Simulation summary

Calculations on NiCu2O4 in I4_1/a, tetragonal with DFT-r2SCAN yield a computed electronic band gap of 0.0 eV. With DFT-HSE06, we obtain for AgInCl4 in C2/m, monoclinic (under biaxial strain of -1.5% in the (100) plane) a computed electronic band gap of 2.7 eV. With DFT-PBE, we obtain for Pb3Se2Te in C2/c, monoclinic a computed electronic band gap of 0.5 eV. Calculations on Sc2Mn2N3Cl3 in P-6m2, hexagonal with HSEsol yield a computed electronic band gap of 0.0 eV. With HSE06@PBE, we obtain for BN in F-43m, cubic a computed electronic band gap of 5.9 eV. In the lab, it shows a band gap of 6.1 eV (cubic, single crystal, indirect, absorption onset, reflectance and transmittance). With DFT-PBEsol, we obtain for ZnSiSb2 in P3m1, trigonal a computed electronic band gap of 0.0 eV. With DFT-HSE06, we obtain for ZrSe2 in Pca2_1, orthorhombic a computed electronic band gap of 1.3 eV. As measured, ZrSe2 (C6 (CdI2 type), P-3m1) has an optical gap of 1.2 eV (298 K). With DFT-r2SCAN, we obtain for Sb2RuFeO6 in C2/m, monoclinic a computed electronic band gap of 0.0 eV. With DFT-HSE06, we obtain for a sheet of Bi3SbS6 a computed electronic band gap of 1.4 eV. Calculations on CoB in Pnma, orthorhombic (at p = 20 GPa) with DFT-r2SCAN yield a computed electronic band gap of 0.0 eV. In the lab, CoB (Pnma) at ambient pressure shows a band gap of 0 eV (a metal, no gap). Calculations on BaPbSn2O6 in P4/mmm, tetragonal with HSE06@PBE yield a computed electronic band gap of 2.4 eV. Calculations on CuInO2 in P4mm, tetragonal with revPBE yield a computed electronic band gap of 0.0 eV. With GW (G₀W₀@PBE), we obtain for CsPbI2Br in P4/mmm a computed electronic band gap of 2.0 eV. With HSE06@PBE, we obtain for Zn2SeTe in Pmn2_1, orthorhombic (ordered, space group Pm, 50% unlike pairs) a computed electronic band gap of 1.7 eV. In experiments on ZnSe0.5Te0.5 (alloy, F-43m), the band gap is 2.3 eV. Calculations on AuSbPBr in P3m1, trigonal (at p = 0.5 GPa) with PBE+D3(BJ) yield a computed electronic band gap of 0.0 eV. Calculations on YPbPS in P4/mmm, tetragonal (under biaxial strain of -1.2% in the (001) plane) with DFT-PBE yield a computed electronic band gap of 0.0 eV. Calculations on Ir3Ni3Cd8 in C2/m, monoclinic (under biaxial strain of +2.4% in the (010) plane) with DFT-PBE yield a computed electronic band gap of 0.0 eV. With DFT-r2SCAN, we obtain for TiW2NbSi4 in Pmm2 (+1% uniaxial strain along [010]) a computed electronic band gap of 0.0 eV. Calculations on Al2AsPO8 in I-4, tetragonal (under biaxial strain of +1.2% in the (001) plane) with HSE06@PBE yield a computed electronic band gap of 6.6 eV. Calculations on PtNi5Si3 in Amm2 (+2.4% biaxial strain in the (001) plane, other dimensions held) with DFT-PBEsol yield a computed electronic band gap of 0.0 eV. With LDA+U, we obtain for double perovskite Ba2FeMoO6 in Fm-3m, cubic (ε_[111] = +1.5%, uniaxial) a computed electronic band gap of 0.0 eV. With HSE03, we obtain for Hf3GeO8 in P-4m2, tetragonal (at p = 12 GPa) a computed electronic band gap of 2.5 eV. Calculations on LuAlO3 in P6_3/mmc, hexagonal with HSE06@PBE yield a computed electronic band gap of 5.5 eV. With DFT-PBEsol, we obtain for SiGe in Pmma, orthorhombic a computed electronic band gap of 0.3 eV. In the lab, Si0.5Ge0.5 (alloy, amorphous) shows an optical gap of 1.43 eV (film, hydrogenated a-Si,Ge:H, about 50 at.% Ge, magnetron sputtered, Tauc plot). With DFT-PBE, we obtain for InGaAsSb in R3m, rhombohedral (under biaxial strain of -1.5% in the (0001) plane) a computed electronic band gap of 0.0 eV. With PBEsol+U, we obtain for MgZn3O4 in R-3m a computed electronic band gap of 1.8 eV. In experiments on MgZn3O4 (alloy, P63mc), the band gap is 3.83 eV (film, optical absorption). With HSE06@PBE, we obtain for KGeI3 in R3m, rhombohedral a computed electronic band gap of 1.4 eV. Calculations on HfSSe in P3m1 (+2% biaxial strain in the (0001) plane) with DFT (LDA) yield a computed electronic band gap of 0.6 eV. With DFT (LDA), we obtain for GeZnO2 in P4mm, tetragonal (at p = 6 GPa) a computed electronic band gap of 0.6 eV. Calculations on ZrTi3O8 in C2/m, monoclinic with r²SCANh yield a computed electronic band gap of 3.2 eV. Calculations on InGa2As3 in Imm2, orthorhombic (+1% equibiaxial strain in (010), other strain components zero) with HSEsol yield a computed electronic band gap of 0.7 eV. With PBE0, we obtain for WS3 in Pm-3m, cubic (under biaxial strain of +1.2% in the (111) plane) a computed electronic band gap of 0.0 eV.